Calculated properties

When SrMg3SnN4 (space group Cm) is calculated with r²SCAN, the a-axis lattice constant is 12.08 angstrom, the b-axis lattice constant is 3.454 angstrom, the c-axis length is 8.524 angstrom, the density is 4.383 g cm⁻³, the avg. NN distance rNN is 2.122 angstrom and the β angle of the conventional unit cell is 134.4 deg.
When Ni7Ag (space group Fm-3m) is calculated with HSE12 (remark: doubtful: the run may have ended in a false, metastable or unconverged electronic or spin state), the density of states within about 0.2 eV of the Fermi energy is 0.281 states/eV per atom, the spin polarization around the Fermi energy is -17.17 % and the maximum atom-resolved spin moment is 1.085 Bohr magnetons.
We ran rSCAN on Cu2SiSe3 (space group Cm) (Cm ordering) (remark: doubtful: it includes the strain energy of another functional's geometry) and found that its total-energy difference E − E(ordered Cc) is 103.2 meV atom⁻¹.
When Mg2SnS4 (space group Cmc2_1) is calculated with MVS, the theoretical bandgap energy is 1.44 eV. As measured, Mg2SnS4 (orthorhombic, Pnma) has a band gap of 2.05 eV (approximate).
We ran SCAN on InAl3Se4 (space group P6_3mc) (remark: doubtful: it includes the strain energy of another functional's geometry) and found that its enthalpy of formation is -0.76 eV atom⁻¹.
When InS (space group Pnnm) (+2.25% shear, axes [010] and [100]) is calculated with r2SCANh, the theoretical smallest direct gap is 2.660 eV and the median optical transition energy E_med is 5.293 eV. When unstrained InS (orthorhombic, Pnnm) is measured, the smallest direct gap is 2.58 eV (single crystal, 10 K, optical absorption).
We ran SCAN+rVV10 on CrCoF6 (space group R-3) (remark: doubtful: it includes the strain energy of another functional's geometry) and found that its enthalpy of formation is -2.64 eV atom⁻¹.
We ran LDA on VNbMoRu3 (space group P4mm) (remark: doubtful: it includes the strain energy of another functional's geometry) and found that its enthalpy of formation is -0.07 eV atom⁻¹.